First-principles data

## CuZn2V2O8 (P-1)
r2SCAN+U results
remark: without scattering by spins
κ_ph,a (300 K, r2SCAN+U BTE): 7.00 W/mK
lattice contribution to the thermal conductivity along b at 300 K (Peierls–Boltzmann equation, r2SCAN with a Hubbard U correction): 5.96 W/mK
κ_ph ∥ c (300 K, BTE, r2SCAN with Hubbard U): 4.56 W/mK
lattice thermal conductivity along the most conductive direction at 300 K (BTE, r2SCAN+U): 7.51 W/mK
directionally averaged isotopically pure lattice thermal conductivity κ_lat at 300 K from the Boltzmann transport equation with r²SCAN+U: 5.82 W/mK

## rhombohedral ZrGeO₃ (R3̄, rhombohedral)
r2SCAN+U+rVV10 results
κ_ph,a (300 K, r2SCAN+U BTE): 8.38 W/mK
lattice contribution to the thermal conductivity along b at 300 K (Peierls–Boltzmann equation, r2SCAN with a Hubbard U correction): 8.38 W/mK
κ_ph ∥ c (300 K, BTE, r2SCAN with Hubbard U): 2.21 W/mK
Γ_4ph/Γ_total of heat-carrying phonons at 300 K (r2SCAN+U, BTE): 6.5 %
mean free path at which the normalized cumulative κ_ph reaches 0.5 at 300 K in r²SCAN+U BTE calculations: 60.0 nm
directionally averaged isotopically pure lattice thermal conductivity κ_lat at 300 K from the Boltzmann transport equation with r²SCAN+U: 6.38 W/mK

## rhombohedral SnMn₂CaO₆ (R3, rhombohedral)
r2SCAN+U results
remark: without scattering by spins
κ_ph,a (300 K, r2SCAN+U BTE): 8.24 W/mK
lattice contribution to the thermal conductivity along b at 300 K (Peierls–Boltzmann equation, r2SCAN with a Hubbard U correction): 8.24 W/mK
κ_ph ∥ c (300 K, BTE, r2SCAN with Hubbard U): 5.92 W/mK
lattice thermal conductivity along the most conductive direction at 300 K (BTE, r2SCAN+U): 8.24 W/mK
directionally averaged isotopically pure lattice thermal conductivity κ_lat at 300 K from the Boltzmann transport equation with r²SCAN+U: 7.52 W/mK

## orthorhombic Ga₂ZnO₄ (Imma, orthorhombic)
r2SCAN+U results
κ_ph,a (300 K, r2SCAN+U BTE): 20.24 W/mK
lattice contribution to the thermal conductivity along b at 300 K (Peierls–Boltzmann equation, r2SCAN with a Hubbard U correction): 20.34 W/mK
κ_ph ∥ c (300 K, BTE, r2SCAN with Hubbard U): 18.84 W/mK
lattice thermal conductivity along the most conductive direction at 300 K (BTE, r2SCAN+U): 20.34 W/mK
mean free path at which the normalized cumulative κ_ph reaches 0.5 at 300 K in r²SCAN+U BTE calculations: 185.3 nm
directionally averaged isotopically pure lattice thermal conductivity κ_lat at 300 K from the Boltzmann transport equation with r²SCAN+U: 20.15 W/mK
lab value: Ga2ZnO4 (Fd-3m): thermal conductivity 22.9 W/(m K) (single crystal, 295 K, 2-omega method), thermal conductivity 19.46 W/(m K) (polycrystal, 295 K)

## delafossite CuGaO2 (R-3m)
r2SCAN+U results
κ_ph,a (300 K, r2SCAN+U BTE): 23.47 W/mK
lattice contribution to the thermal conductivity along b at 300 K (Peierls–Boltzmann equation, r2SCAN with a Hubbard U correction): 23.47 W/mK
κ_ph ∥ c (300 K, BTE, r2SCAN with Hubbard U): 40.81 W/mK
lattice thermal conductivity along the most conductive direction at 300 K (BTE, r2SCAN+U): 40.81 W/mK
mean free path at which the normalized cumulative κ_ph reaches 0.5 at 300 K in r²SCAN+U BTE calculations: 122.0 nm
directionally averaged isotopically pure lattice thermal conductivity κ_lat at 300 K from the Boltzmann transport equation with r²SCAN+U: 29.75 W/mK

## orthorhombic Ni₃As₂O₈
r2SCAN+U results
remark: without scattering by spins
κ_ph,a (300 K, r2SCAN+U BTE): 14.87 W/mK
lattice contribution to the thermal conductivity along b at 300 K (Peierls–Boltzmann equation, r2SCAN with a Hubbard U correction): 12.98 W/mK
κ_ph ∥ c (300 K, BTE, r2SCAN with Hubbard U): 16.60 W/mK
lattice thermal conductivity along the most conductive direction at 300 K (BTE, r2SCAN+U): 16.60 W/mK
directionally averaged isotopically pure lattice thermal conductivity κ_lat at 300 K from the Boltzmann transport equation with r²SCAN+U: 14.96 W/mK

## In3CrO6 (R-3)
r2SCAN+U results
remark: without scattering by spins
κ_ph,a (300 K, r2SCAN+U BTE): 14.61 W/mK
lattice contribution to the thermal conductivity along b at 300 K (Peierls–Boltzmann equation, r2SCAN with a Hubbard U correction): 14.61 W/mK
κ_ph ∥ c (300 K, BTE, r2SCAN with Hubbard U): 12.36 W/mK
lattice thermal conductivity along the most conductive direction at 300 K (BTE, r2SCAN+U): 14.61 W/mK
directionally averaged isotopically pure lattice thermal conductivity κ_lat at 300 K from the Boltzmann transport equation with r²SCAN+U: 13.87 W/mK

## monoclinic Ni₃Mg₂O₈ (C2/m, monoclinic)
r2SCAN+U results
κ_ph,a (300 K, r2SCAN+U BTE): 17.83 W/mK
lattice contribution to the thermal conductivity along b at 300 K (Peierls–Boltzmann equation, r2SCAN with a Hubbard U correction): 29.67 W/mK
κ_ph ∥ c (300 K, BTE, r2SCAN with Hubbard U): 30.00 W/mK
lattice thermal conductivity along the most conductive direction at 300 K (BTE, r2SCAN+U): 30.09 W/mK
mean free path at which the normalized cumulative κ_ph reaches 0.5 at 300 K in r²SCAN+U BTE calculations: 69.6 nm
directionally averaged isotopically pure lattice thermal conductivity κ_lat at 300 K from the Boltzmann transport equation with r²SCAN+U: 25.79 W/mK

## monoclinic CrTlP₂O₇ (P2₁/c, monoclinic)
r2SCAN+U results
remark: without scattering by spins
κ_ph,a (300 K, r2SCAN+U BTE): 1.25 W/mK
lattice contribution to the thermal conductivity along b at 300 K (Peierls–Boltzmann equation, r2SCAN with a Hubbard U correction): 1.37 W/mK
κ_ph ∥ c (300 K, BTE, r2SCAN with Hubbard U): 1.61 W/mK
lattice thermal conductivity along the most conductive direction at 300 K (BTE, r2SCAN+U): 1.61 W/mK
directionally averaged isotopically pure lattice thermal conductivity κ_lat at 300 K from the Boltzmann transport equation with r²SCAN+U: 1.41 W/mK

## alpha-CuI₂O₆
r2SCAN+U results
remark: without scattering by spins
κ_ph,a (300 K, r2SCAN+U BTE): 1.82 W/mK
lattice contribution to the thermal conductivity along b at 300 K (Peierls–Boltzmann equation, r2SCAN with a Hubbard U correction): 1.18 W/mK
κ_ph ∥ c (300 K, BTE, r2SCAN with Hubbard U): 1.74 W/mK
lattice thermal conductivity along the most conductive direction at 300 K (BTE, r2SCAN+U): 2.17 W/mK
directionally averaged isotopically pure lattice thermal conductivity κ_lat at 300 K from the Boltzmann transport equation with r²SCAN+U: 1.61 W/mK

## monoclinic CrAlO₃ (C2/c, monoclinic)
r2SCAN+U results
remark: without scattering by spins
κ_ph,a (300 K, r2SCAN+U BTE): 30.54 W/mK
lattice contribution to the thermal conductivity along b at 300 K (Peierls–Boltzmann equation, r2SCAN with a Hubbard U correction): 30.08 W/mK
κ_ph ∥ c (300 K, BTE, r2SCAN with Hubbard U): 34.70 W/mK
lattice thermal conductivity along the most conductive direction at 300 K (BTE, r2SCAN+U): 35.15 W/mK
directionally averaged isotopically pure lattice thermal conductivity κ_lat at 300 K from the Boltzmann transport equation with r²SCAN+U: 31.12 W/mK

## Cu2NiO2 (C2/c)
r2SCAN+U results
remark: without scattering by spins
κ_ph,a (300 K, r2SCAN+U BTE): 4.52 W/mK
lattice contribution to the thermal conductivity along b at 300 K (Peierls–Boltzmann equation, r2SCAN with a Hubbard U correction): 3.17 W/mK
κ_ph ∥ c (300 K, BTE, r2SCAN with Hubbard U): 6.73 W/mK
lattice thermal conductivity along the most conductive direction at 300 K (BTE, r2SCAN+U): 8.69 W/mK
directionally averaged isotopically pure lattice thermal conductivity κ_lat at 300 K from the Boltzmann transport equation with r²SCAN+U: 5.53 W/mK

## monoclinic TiMnLa₂O₆ (P2₁/c, monoclinic)
r2SCAN+U results
remark: without scattering by spins
κ_ph,a (300 K, r2SCAN+U BTE): 3.75 W/mK
lattice contribution to the thermal conductivity along b at 300 K (Peierls–Boltzmann equation, r2SCAN with a Hubbard U correction): 2.82 W/mK
κ_ph ∥ c (300 K, BTE, r2SCAN with Hubbard U): 3.85 W/mK
lattice thermal conductivity along the most conductive direction at 300 K (BTE, r2SCAN+U): 3.86 W/mK
directionally averaged isotopically pure lattice thermal conductivity κ_lat at 300 K from the Boltzmann transport equation with r²SCAN+U: 3.44 W/mK

## monoclinic BaGa₂O₉P₂ (C2, monoclinic)
r2SCAN+U results
κ_ph,a (300 K, r2SCAN+U BTE): 3.35 W/mK
lattice contribution to the thermal conductivity along b at 300 K (Peierls–Boltzmann equation, r2SCAN with a Hubbard U correction): 2.15 W/mK
κ_ph ∥ c (300 K, BTE, r2SCAN with Hubbard U): 0.97 W/mK
lattice thermal conductivity along the most conductive direction at 300 K (BTE, r2SCAN+U): 3.36 W/mK
mean free path at which the normalized cumulative κ_ph reaches 0.5 at 300 K in r²SCAN+U BTE calculations: 9.7 nm
directionally averaged isotopically pure lattice thermal conductivity κ_lat at 300 K from the Boltzmann transport equation with r²SCAN+U: 2.15 W/mK

## triclinic MoVCrO₇ (P1̄, triclinic)
r2SCAN+U results
remark: without scattering by spins
κ_ph,a (300 K, r2SCAN+U BTE): 3.03 W/mK
lattice contribution to the thermal conductivity along b at 300 K (Peierls–Boltzmann equation, r2SCAN with a Hubbard U correction): 2.10 W/mK
κ_ph ∥ c (300 K, BTE, r2SCAN with Hubbard U): 2.32 W/mK
lattice thermal conductivity along the most conductive direction at 300 K (BTE, r2SCAN+U): 3.11 W/mK
directionally averaged isotopically pure lattice thermal conductivity κ_lat at 300 K from the Boltzmann transport equation with r²SCAN+U: 2.49 W/mK

## trilayer nickelate Ni₃La₄O₈
r2SCAN+U results
remark: without scattering by spins
κ_ph,a (300 K, r2SCAN+U BTE): 6.09 W/mK
lattice contribution to the thermal conductivity along b at 300 K (Peierls–Boltzmann equation, r2SCAN with a Hubbard U correction): 6.09 W/mK
κ_ph ∥ c (300 K, BTE, r2SCAN with Hubbard U): 3.25 W/mK
lattice thermal conductivity along the most conductive direction at 300 K (BTE, r2SCAN+U): 6.09 W/mK
directionally averaged isotopically pure lattice thermal conductivity κ_lat at 300 K from the Boltzmann transport equation with r²SCAN+U: 5.16 W/mK

## CoMgSiO₄ olivine
r2SCAN+U results
remark: without scattering by spins
κ_ph,a (300 K, r2SCAN+U BTE): 4.58 W/mK
lattice contribution to the thermal conductivity along b at 300 K (Peierls–Boltzmann equation, r2SCAN with a Hubbard U correction): 7.84 W/mK
κ_ph ∥ c (300 K, BTE, r2SCAN with Hubbard U): 8.22 W/mK
lattice thermal conductivity along the most conductive direction at 300 K (BTE, r2SCAN+U): 8.22 W/mK
directionally averaged isotopically pure lattice thermal conductivity κ_lat at 300 K from the Boltzmann transport equation with r²SCAN+U: 6.96 W/mK

## MgCoZr(PO4)3 (R3c)
r2SCAN+U results
remark: without scattering by spins
κ_ph,a (300 K, r2SCAN+U BTE): 1.51 W/mK
lattice contribution to the thermal conductivity along b at 300 K (Peierls–Boltzmann equation, r2SCAN with a Hubbard U correction): 1.51 W/mK
κ_ph ∥ c (300 K, BTE, r2SCAN with Hubbard U): 1.27 W/mK
lattice thermal conductivity along the most conductive direction at 300 K (BTE, r2SCAN+U): 1.51 W/mK
directionally averaged isotopically pure lattice thermal conductivity κ_lat at 300 K from the Boltzmann transport equation with r²SCAN+U: 1.44 W/mK

## monoclinic Co₃Li₂O₆ (Cc, monoclinic)
r2SCAN+U+rVV10 results
remark: without scattering by spins
κ_ph,a (300 K, r2SCAN+U BTE): 18.11 W/mK
lattice contribution to the thermal conductivity along b at 300 K (Peierls–Boltzmann equation, r2SCAN with a Hubbard U correction): 18.38 W/mK
κ_ph ∥ c (300 K, BTE, r2SCAN with Hubbard U): 4.43 W/mK
directionally averaged isotopically pure lattice thermal conductivity κ_lat at 300 K from the Boltzmann transport equation with r²SCAN+U: 13.34 W/mK
lattice thermal conductivity along the most conductive direction at 300 K (BTE, r2SCAN+U): 18.38 W/mK

## monoclinic CuNa₄O₃ (Cc, monoclinic)
r2SCAN+U results
remark: without scattering by spins
κ_ph,a (300 K, r2SCAN+U BTE): 1.03 W/mK
lattice contribution to the thermal conductivity along b at 300 K (Peierls–Boltzmann equation, r2SCAN with a Hubbard U correction): 1.14 W/mK
κ_ph ∥ c (300 K, BTE, r2SCAN with Hubbard U): 1.24 W/mK
lattice thermal conductivity along the most conductive direction at 300 K (BTE, r2SCAN+U): 1.27 W/mK
directionally averaged isotopically pure lattice thermal conductivity κ_lat at 300 K from the Boltzmann transport equation with r²SCAN+U: 1.14 W/mK

## triclinic V₄ZnCu₃O₁₄ (P1, triclinic)
r2SCAN+U results
remark: without scattering by spins
κ_ph,a (300 K, r2SCAN+U BTE): 1.43 W/mK
lattice contribution to the thermal conductivity along b at 300 K (Peierls–Boltzmann equation, r2SCAN with a Hubbard U correction): 1.50 W/mK
κ_ph ∥ c (300 K, BTE, r2SCAN with Hubbard U): 1.71 W/mK
lattice thermal conductivity along the most conductive direction at 300 K (BTE, r2SCAN+U): 1.79 W/mK
directionally averaged isotopically pure lattice thermal conductivity κ_lat at 300 K from the Boltzmann transport equation with r²SCAN+U: 1.48 W/mK

## monoclinic V₂HfO₆ (C2/m, monoclinic)
r2SCAN+U results
remark: without scattering by spins
κ_ph,a (300 K, r2SCAN+U BTE): 5.25 W/mK
lattice contribution to the thermal conductivity along b at 300 K (Peierls–Boltzmann equation, r2SCAN with a Hubbard U correction): 8.86 W/mK
κ_ph ∥ c (300 K, BTE, r2SCAN with Hubbard U): 7.11 W/mK
lattice thermal conductivity along the most conductive direction at 300 K (BTE, r2SCAN+U): 8.86 W/mK
directionally averaged isotopically pure lattice thermal conductivity κ_lat at 300 K from the Boltzmann transport equation with r²SCAN+U: 6.99 W/mK

## monoclinic MnCuO₂ (C2/m, monoclinic)
r2SCAN+U results
remark: without scattering by spins
κ_ph,a (300 K, r2SCAN+U BTE): 10.30 W/mK
lattice contribution to the thermal conductivity along b at 300 K (Peierls–Boltzmann equation, r2SCAN with a Hubbard U correction): 28.66 W/mK
κ_ph ∥ c (300 K, BTE, r2SCAN with Hubbard U): 30.50 W/mK
lattice thermal conductivity along the most conductive direction at 300 K (BTE, r2SCAN+U): 31.19 W/mK
directionally averaged isotopically pure lattice thermal conductivity κ_lat at 300 K from the Boltzmann transport equation with r²SCAN+U: 23.56 W/mK

## orthorhombic MnMgO₄ (Cmcm, orthorhombic)
r2SCAN+U results
remark: without scattering by electrons or spins; metallic, and in good metals electrons carry most of the heat; the lattice part leaves out scattering by electrons, so may be too high
κ_ph,a (300 K, r2SCAN+U BTE): 8.35 W/mK
lattice contribution to the thermal conductivity along b at 300 K (Peierls–Boltzmann equation, r2SCAN with a Hubbard U correction): 5.31 W/mK
κ_ph ∥ c (300 K, BTE, r2SCAN with Hubbard U): 5.76 W/mK
lattice thermal conductivity along the most conductive direction at 300 K (BTE, r2SCAN+U): 8.35 W/mK
directionally averaged isotopically pure lattice thermal conductivity κ_lat at 300 K from the Boltzmann transport equation with r²SCAN+U: 6.50 W/mK

## rhombohedral MnZnF₆ (R3̄, rhombohedral)
r2SCAN+U results
remark: without scattering by spins
κ_ph,a (300 K, r2SCAN+U BTE): 4.77 W/mK
lattice contribution to the thermal conductivity along b at 300 K (Peierls–Boltzmann equation, r2SCAN with a Hubbard U correction): 4.77 W/mK
κ_ph ∥ c (300 K, BTE, r2SCAN with Hubbard U): 6.52 W/mK
lattice thermal conductivity along the most conductive direction at 300 K (BTE, r2SCAN+U): 6.52 W/mK
directionally averaged isotopically pure lattice thermal conductivity κ_lat at 300 K from the Boltzmann transport equation with r²SCAN+U: 5.37 W/mK

## monoclinic W₂GaNaO₈ (P2/c, monoclinic)
r2SCAN+U results
κ_ph,a (300 K, r2SCAN+U BTE): 1.92 W/mK
lattice contribution to the thermal conductivity along b at 300 K (Peierls–Boltzmann equation, r2SCAN with a Hubbard U correction): 2.74 W/mK
κ_ph ∥ c (300 K, BTE, r2SCAN with Hubbard U): 5.78 W/mK
lattice thermal conductivity along the most conductive direction at 300 K (BTE, r2SCAN+U): 5.78 W/mK
mean free path at which the normalized cumulative κ_ph reaches 0.5 at 300 K in r²SCAN+U BTE calculations: 19.7 nm
directionally averaged isotopically pure lattice thermal conductivity κ_lat at 300 K from the Boltzmann transport equation with r²SCAN+U: 3.49 W/mK

## BeGeN2 (Pna21)
r2SCAN+U results
κ_ph,a (300 K, r2SCAN+U BTE): 65.23 W/mK
lattice contribution to the thermal conductivity along b at 300 K (Peierls–Boltzmann equation, r2SCAN with a Hubbard U correction): 68.83 W/mK
κ_ph ∥ c (300 K, BTE, r2SCAN with Hubbard U): 67.67 W/mK
lattice thermal conductivity along the most conductive direction at 300 K (BTE, r2SCAN+U): 68.83 W/mK
mean free path at which the normalized cumulative κ_ph reaches 0.5 at 300 K in r²SCAN+U BTE calculations: 293.8 nm
directionally averaged isotopically pure lattice thermal conductivity κ_lat at 300 K from the Boltzmann transport equation with r²SCAN+U: 78.83 W/mK

## Cu2NiO3 (Pmmn)
r2SCAN+U results
remark: without scattering by spins
κ_ph,a (300 K, r2SCAN+U BTE): 23.98 W/mK
lattice contribution to the thermal conductivity along b at 300 K (Peierls–Boltzmann equation, r2SCAN with a Hubbard U correction): 19.77 W/mK
κ_ph ∥ c (300 K, BTE, r2SCAN with Hubbard U): 14.59 W/mK
lattice thermal conductivity along the most conductive direction at 300 K (BTE, r2SCAN+U): 23.98 W/mK
directionally averaged isotopically pure lattice thermal conductivity κ_lat at 300 K from the Boltzmann transport equation with r²SCAN+U: 19.79 W/mK

## Ni6O7 (P-1)
r2SCAN+U results
remark: without scattering by spins
κ_ph,a (300 K, r2SCAN+U BTE): 10.34 W/mK
lattice contribution to the thermal conductivity along b at 300 K (Peierls–Boltzmann equation, r2SCAN with a Hubbard U correction): 10.31 W/mK
κ_ph ∥ c (300 K, BTE, r2SCAN with Hubbard U): 8.34 W/mK
lattice thermal conductivity along the most conductive direction at 300 K (BTE, r2SCAN+U): 10.49 W/mK
directionally averaged isotopically pure lattice thermal conductivity κ_lat at 300 K from the Boltzmann transport equation with r²SCAN+U: 9.83 W/mK

## mcconnellite (CrCuO₂)
r2SCAN+U results
remark: without scattering by spins
κ_ph,a (300 K, r2SCAN+U BTE): 62.51 W/mK
lattice contribution to the thermal conductivity along b at 300 K (Peierls–Boltzmann equation, r2SCAN with a Hubbard U correction): 62.51 W/mK
κ_ph ∥ c (300 K, BTE, r2SCAN with Hubbard U): 74.79 W/mK
lattice thermal conductivity along the most conductive direction at 300 K (BTE, r2SCAN+U): 74.79 W/mK
directionally averaged isotopically pure lattice thermal conductivity κ_lat at 300 K from the Boltzmann transport equation with r²SCAN+U: 68.80 W/mK
lab value: thermal conductivity 5.5 W/(m K) (polycrystal, 300 K)

## orthorhombic CuBaO₂ (Cmcm, orthorhombic)
r2SCAN+U results
remark: without scattering by spins
κ_ph,a (300 K, r2SCAN+U BTE): 4.11 W/mK
lattice contribution to the thermal conductivity along b at 300 K (Peierls–Boltzmann equation, r2SCAN with a Hubbard U correction): 4.79 W/mK
κ_ph ∥ c (300 K, BTE, r2SCAN with Hubbard U): 7.91 W/mK
lattice thermal conductivity along the most conductive direction at 300 K (BTE, r2SCAN+U): 7.91 W/mK
directionally averaged isotopically pure lattice thermal conductivity κ_lat at 300 K from the Boltzmann transport equation with r²SCAN+U: 5.63 W/mK

## monoclinic PtMnDy₂O₆ (P2₁/c, monoclinic)
r2SCAN+U results
remark: without scattering by spins
κ_ph,a (300 K, r2SCAN+U BTE): 2.80 W/mK
lattice contribution to the thermal conductivity along b at 300 K (Peierls–Boltzmann equation, r2SCAN with a Hubbard U correction): 3.21 W/mK
κ_ph ∥ c (300 K, BTE, r2SCAN with Hubbard U): 2.60 W/mK
lattice thermal conductivity along the most conductive direction at 300 K (BTE, r2SCAN+U): 3.21 W/mK
directionally averaged isotopically pure lattice thermal conductivity κ_lat at 300 K from the Boltzmann transport equation with r²SCAN+U: 2.85 W/mK